Calculated properties

[mBEEF] Ca3Fe2PbO9 (P-3m1), on the lattice of Ba3Fe2PbO9: theoretical E_gap = 0.00 eV
[DFT-HSE06] CdMnSe2 (Pmm2) (remark: not the ground state): magnetization M = 1.25 μB per atom
[DFT-PBEsol] ZnHg6Te7 (R3m) (remark: without LO-TO splitting): top zone-centre optical mode = 177 1/cm
[PBEsol+D3(BJ)] tetragonal Al2 As1 Ga1 P2 (I-4m2, no. 119): polycrystalline transverse sound velocity = 3.594 km s⁻¹, Debye temperature derived from elastic moduli = 433.4 K
[PET-MAD-S 1.6 (machine-learned potential)] monoclinic Al2 Au2 Se3 Te1 (C2, no. 5): mean atomic volume = 25.5 A^3/atom
[TM] rhombohedral Ni-Ru compound Ni₂Ru₃ (R-3m, no. 166), in the unit cell of Ni₂Cu₃: density of electronic states g(E) within roughly 0.2 eV on either side of the Fermi level = 1.226 states/eV per atom
[DFT-PBEsol] tetragonal cadmium zinc telluride (Cd₃Zn₂Te₅) (I-4m2, no. 119): lowest optical-branch frequency at the BZ center (negative for an imaginary mode) = 30.52 1/cm
[DFT-PBEsol] tetragonal Ge1 S4 Si1 (I-4, no. 82): static relative permittivity = 8.6
[SCAN] tetragonal Al2 C1 S1 (P-4m2, no. 115): harmonic average of the effective mass of holes over crystal directions = 0.487 m_0
[rVV10] PbO (I4/m), +1.2% shear strain between [100] and [001]: lowest optical-branch frequency at the BZ center (negative for an imaginary mode) = 26.67 1/cm
[PET-OMat-S (machine-learned potential)] monoclinic niobium vanadium nitride (NbV₅N₃) (Cm, no. 8): E_form = -0.95 eV/atom
[SevenNet-0 (machine-learned potential)] rhombohedral palladium indium oxide (PdInO₂) (R-3m, no. 166): modulus of rigidity (Hill average) = 23.31 GPa, Young's modulus (Voigt–Reuss–Hill average) = 65.91 GPa, C11 = 149.1 GPa, C12 = 90.98 GPa, C13 = 114.4 GPa, C33 = 281.4 GPa
[r2SCAN+D3(BJ)] monoclinic As1 Au1 C1 O1 (P2₁/m, no. 11) (remark: without LO-TO splitting): top zone-centre optical mode = 1992 1/cm
[DFT-PBEsol] cubic cesium rubidium selenide (CsRbSe) (F-43m, no. 216): E_form = -1.07 eV/atom
[DFT-HSE06] tetragonal titanium vanadium copper germanide (TiVCu₂Ge₄) (P4mm, no. 99): theoretical E_gap = 0.00 eV
[r2SCAN+SOC] Sr2MgAu (Amm2): mean atomic volume = 33.5 A^3/atom
[DFT-r2SCAN] trigonal C4 Nb1 Si2 W1 (P3m1, no. 156) (remark: without LO-TO splitting): top zone-centre optical mode = 819 1/cm
[r2SCAN+D4] trigonal Cs1 Ga1 H1 Sb1 (P3m1, no. 156): conduction-band effective mass = 0.07 m_0
[DFT-PBEsol] tetragonal sodium lithium selenide (Na₃LiSe₂) (P-4m2, no. 115) (remark: without LO-TO splitting): top zone-centre optical mode = 291 1/cm
[DFT (LDA)] cubic molybdenum germanide (MoGe) (Pm-3m, no. 221): E_form = 0.04 eV/atom
[DFT-HSE06] tetragonal Ba-Sr-In compound BaSrIn₂ (P4/mmm, no. 123) (remark: doubtful: it includes the strain energy of another functional's geometry): E_form = -0.47 eV/atom
[DFT-HSE06] cubic Mg-Sc-Cu-Sn compound MgScCuSn (F-43m, no. 216): lowest optical-branch frequency at the BZ center (negative for an imaginary mode) = 85.40 1/cm
[MN15-L] trigonal Pt3 Se4 Te2 (P3m1, no. 156), 0.5 GPa: density of electronic states g(E) within roughly 0.2 eV on either side of the Fermi level = 0.293 states/eV per atom
[optB88-vdW+SOC] MnCo2Ge (Fm-3m), at 7.5 GPa: magnetization M = 1.25 μB per atom; vs observed: MnCo2Ge (L21, Fm-3m) at ambient pressure: saturation moment per atom 1.28 μB (spontaneous magnetisation at 4.2 or 5 K)
[DFT-PBEsol] AlZr4InC2 (P-6m2): resistivity ρ at 300 K = 17.3 micro-ohm cm
[DFT-HSE06] tetragonal Zr-Hf-Mo compound ZrHfMo (I4mm, no. 107): density of electronic states g(E) within roughly 0.2 eV on either side of the Fermi level = 1.129 states/eV per atom, average band velocity magnitude at EF = 3.695 10⁵ m/s
[DD-PBE0] Li2LuYSe4 (P2/m): theoretical direct band gap = 2.626 eV
[DFT (LDA)] ScY2N3 (Immm) (remark: doubtful: the gap is so narrow that the bands may be crossed or inverted): theoretical E_gap = 0.05 eV
[DFT-HSE06] triclinic Ti-Mo compound Ti₅Mo (P-1, no. 2) (remark: without LO-TO splitting): top zone-centre optical mode = 267 1/cm
[LDA+U] InMnVBr6 (P312): magnetization M = 0.78 μB per atom
[DFT-PBEsol] zircon-type hafnium silicate, ε_biax = +1.5% in the (001) plane: mean atomic volume = 11.0 A^3/atom; vs observed: unstrained HfSiO4 (I41/amd): volume 10.73 Å³/atom (diffraction)
[optB86b-vdW] hexagonal As1 Ca2 Cu2 Sb1 (P-6m2, no. 187): density of electronic states g(E) within roughly 0.2 eV on either side of the Fermi level = 0.200 states/eV per atom